First-principles data

FeScGe [P-62m, no. 189] (-0.5% biaxial strain in the (10-10) plane) was studied in GGA-PBE, where its cell parameter along the c axis equals 3.948 Å, its density equals 6.007 g/cc, its avg. NN distance rNN equals 2.577 Å, its minimum first-shell coordination distance d_min of Ge equals 2.449 Å, its maximum distance from Ge to its first-shell neighbors equals 2.770 Å and its strain along the (10-10) plane normal equals 0.639 %. In experiments on unstrained FeScGe (hexagonal Fe2P-type, P-62m), a = 6.541, c = 3.89 Å (single crystal, powder X-ray diffraction).
CeLaSb2Te2 [P4mm] (-0.5% uniaxial strain along [100]) was studied in GGA-PBEsol, where its cell parameter along the c axis equals 9.261 Å, its density equals 7.427 g/cc, its avg. NN distance rNN equals 3.147 Å, its minimum first-shell coordination distance d_min of Ce equals 3.171 Å, its maximum distance from Ce to its first-shell neighbors equals 3.306 Å and its average transverse strain equals 0.161 %.
Within r²SCAN, Sn₄PbTe₅ [I4/mmm, no. 139] (+3% biaxial strain in the (100) plane) is found to have a cell parameter along the c axis of 32.98 Å, a density of 6.394 g/cc, an avg. NN distance rNN of 3.219 Å, a minimum first-shell coordination distance d_min of Te of 3.208 Å, a maximum distance from Te to its first-shell neighbors of 3.367 Å and a strain along the (100) plane normal of -1.786 %.
Within GGA-PBEsol, ZnK₃H₅ [I4/mcm, no. 140] (-0.75% biaxial strain in the (100) plane) is found to have a cell parameter along the c axis of 10.91 Å, a density of 2.121 g/cc, an avg. NN distance rNN of 2.108 Å, a minimum first-shell coordination distance d_min of Zn of 1.641 Å, a maximum distance from Zn to its first-shell neighbors of 1.641 Å and a strain along the (100) plane normal of 0.562 %. Measurements on unstrained ZnK3H5 (I4/mcm) find a = 7.582, c = 11.167 Å (diffraction).
Within GGA-PBEsol, Al₅Rh₂Ru₃ [P4/mmm, no. 123] (-1% biaxial strain in the (100) plane) is found to have a cell parameter along the c axis of 14.73 Å, a density of 8.226 g/cc, an avg. NN distance rNN of 2.556 Å, a minimum first-shell coordination distance d_min of Rh of 2.585 Å, a maximum distance from Rh to its first-shell neighbors of 2.585 Å and a strain along the (100) plane normal of 0.886 %.
KCu4Se3 [P4/mmm] (-1.2% uniaxial strain along [100]) was studied in r²SCAN, where its cell parameter along the c axis equals 9.944 Å, its density equals 5.697 g/cc, its avg. NN distance rNN equals 2.553 Å, its minimum first-shell coordination distance d_min of Cu equals 2.410 Å, its maximum distance from Cu to its first-shell neighbors equals 2.788 Å and its average transverse strain equals 0.363 %. In the lab, unstrained KCu4Se3 (P4/mmm) shows a = 4.019, c = 9.72 Å.
Within GGA-PBEsol, ordered In₁.₅Ga₀.₅O₃ [R3, no. 146] (-1.2% biaxial strain in the (11-20) plane) is found to have a cell parameter along the c axis of 14.05 Å, a density of 7.209 g/cc, an avg. NN distance rNN of 2.037 Å, a minimum first-shell coordination distance d_min of In of 2.097 Å, a maximum distance from In to its first-shell neighbors of 2.276 Å and a strain along the (11-20) plane normal of 1.084 %.
ordered HfGe₀.₅Si₀.₅O₄ [I-4, no. 82] (-1.5% biaxial strain in the (110) plane) was studied in GGA-PBE, where its cell parameter along the c axis equals 10.40 Å, its density equals 8.075 g/cc, its avg. NN distance rNN equals 1.790 Å, its minimum first-shell coordination distance d_min of Ge equals 1.778 Å, its maximum distance from Ge to its first-shell neighbors equals 1.784 Å and its strain along the (110) plane normal equals 1.248 %.
RuHfSr₂O₆ [I4/m, no. 87] (+2.4% uniaxial strain along [110]) was studied in GGA-PBE, where its cell parameter along the c axis equals 8.086 Å, its density equals 6.856 g/cc, its avg. NN distance rNN equals 2.144 Å, its minimum first-shell coordination distance d_min of O equals 1.991 Å, its maximum distance from O to its first-shell neighbors equals 2.108 Å and its average transverse strain equals -0.432 %.
low quartz (silicon dioxide) (+2.4% biaxial strain in the (10-10) plane) was studied in GGA-PBE, where its cell parameter along the c axis equals 5.650 Å, its density equals 2.373 g/cc, its avg. NN distance rNN equals 1.638 Å, its minimum first-shell coordination distance d_min of Si equals 1.636 Å and its maximum distance from Si to its first-shell neighbors equals 1.641 Å. Experiment gives unstrained SiO2 (quartz, P3121) a = 4.91, c = 5.394 Å. Experiment gives unstrained SiO2 (β-quartz (low-temperature, trigonal), P3121) a density of 2.651 g/cm³ (single crystal, 293 K).
Al₄NiPt₃ [R3, no. 146] (+2% uniaxial strain along [1-100]) was studied in GGA-PBEsol, where its cell parameter along the c axis equals 8.264 Å, its density equals 11.15 g/cc, its avg. NN distance rNN equals 2.512 Å, its minimum first-shell coordination distance d_min of Pt equals 2.502 Å, its maximum distance from Pt to its first-shell neighbors equals 3.088 Å and its average transverse strain equals -0.622 %.
LiSc2Ga2 [P4/mbm] (-2.4% biaxial strain in the (100) plane) was studied in r²SCAN, where its cell parameter along the c axis equals 4.011 Å, its density equals 4.189 g/cc, its avg. NN distance rNN equals 2.686 Å, its minimum first-shell coordination distance d_min of Sc equals 2.779 Å, its maximum distance from Sc to its first-shell neighbors equals 3.655 Å and its strain along the (100) plane normal equals 2.211 %.
Zr₂BiNaO₆ [R3, no. 146] (-2% biaxial strain in the (10-10) plane) was studied in r²SCAN, where its cell parameter along the c axis equals 14.12 Å, its density equals 6.367 g/cc, its avg. NN distance rNN equals 2.105 Å, its minimum first-shell coordination distance d_min of Zr equals 2.016 Å, its maximum distance from Zr to its first-shell neighbors equals 2.205 Å and its strain along the (10-10) plane normal equals 1.467 %.
Within GGA-PBEsol, ordered Hf₀.₅Ti₀.₅N [P-6m2, no. 187] (-1% biaxial strain in the (10-10) plane) is found to have a cell parameter along the c axis of 5.492 Å, a density of 10.06 g/cc, an avg. NN distance rNN of 2.176 Å, a minimum first-shell coordination distance d_min of N of 2.157 Å, a maximum distance from N to its first-shell neighbors of 2.234 Å and a strain along the (10-10) plane normal of 0.527 %.
SnGeSeTe [P4mm] (+3% uniaxial strain along [100]) was studied in GGA-PBEsol, where its cell parameter along the c axis equals 6.147 Å, its density equals 6.055 g/cc, its avg. NN distance rNN equals 2.737 Å, its minimum first-shell coordination distance d_min of Te equals 2.901 Å, its maximum distance from Te to its first-shell neighbors equals 3.117 Å and its average transverse strain equals -0.853 %.
Within rVV10, ordered W₀.₅Mo₀.₅O₃ [Amm2, no. 38] (remark: doubtful) is found to have a cell parameter along the c axis of 14.35 Å.
Within PBE+D3(BJ), ordered W₀.₅Mo₀.₅S₂ [P-6m2, no. 187] (+1.2% uniaxial strain along [11-20]) is found to have a cell parameter along the c axis of 12.08 Å, a density of 6.462 g/cc, an avg. NN distance rNN of 2.400 Å, a minimum first-shell coordination distance d_min of S of 2.396 Å, a maximum distance from S to its first-shell neighbors of 2.413 Å and an average transverse strain of -0.212 %.
ordered ScIn₀.₅Ga₀.₅O₃ [R3, no. 146] (-2.25% biaxial strain in the (10-10) plane) was studied in GGA-PBE, where its cell parameter along the c axis equals 14.00 Å, its density equals 5.363 g/cc, its avg. NN distance rNN equals 2.018 Å, its minimum first-shell coordination distance d_min of Ga equals 1.949 Å, its maximum distance from Ga to its first-shell neighbors equals 2.138 Å and its strain along the (10-10) plane normal equals 2.100 %.
Within GGA-PBE, ordered Ga₀.₄Al₀.₆As₀.₈Sb₀.₂ [R3m, no. 160] (+1.2% biaxial strain in the (10-10) plane) is found to have a cell parameter along the c axis of 51.24 Å, a density of 4.204 g/cc, an avg. NN distance rNN of 2.519 Å, a minimum first-shell coordination distance d_min of Ga of 2.511 Å, a maximum distance from Ga to its first-shell neighbors of 2.535 Å and a strain along the (10-10) plane normal of -0.699 %.
Cu₂ScPS₂ [I4/mmm, no. 139] (-2% uniaxial strain along [100]) was studied in GGA-PBEsol, where its cell parameter along the c axis equals 15.88 Å, its density equals 4.197 g/cc, its avg. NN distance rNN equals 2.384 Å, its minimum first-shell coordination distance d_min of S equals 2.286 Å and its maximum distance from S to its first-shell neighbors equals 2.588 Å.
Within GGA-PBE, Au₃CsO₂ [P-3m1, no. 164] (remark: doubtful) is found to have a cell parameter along the c axis of 5.254 Å.
La2CoIn5Ga5 [I-4m2] (-1% biaxial strain in the (100) plane) was studied in GGA-PBE, where its cell parameter along the c axis equals 29.72 Å, its density equals 6.835 g/cc, its avg. NN distance rNN equals 2.762 Å, its minimum first-shell coordination distance d_min of In equals 2.770 Å, its maximum distance from In to its first-shell neighbors equals 3.210 Å and its strain along the (100) plane normal equals 0.849 %.
ordered Ge₁.₅Si₁.₅N₄ [P-6, no. 174] (+2.4% biaxial strain in the (11-20) plane) was studied in GGA-PBE, where its cell parameter along the c axis equals 3.099 Å, its density equals 4.071 g/cc, its avg. NN distance rNN equals 1.795 Å, its minimum first-shell coordination distance d_min of Ge equals 1.859 Å, its maximum distance from Ge to its first-shell neighbors equals 1.897 Å and its strain along the (11-20) plane normal equals -1.871 %.
Within r²SCAN, ordered Zr₀.₂Ti₀.₈N [R-3m, no. 166] (remark: doubtful) is found to have a cell parameter along the c axis of 37.37 Å.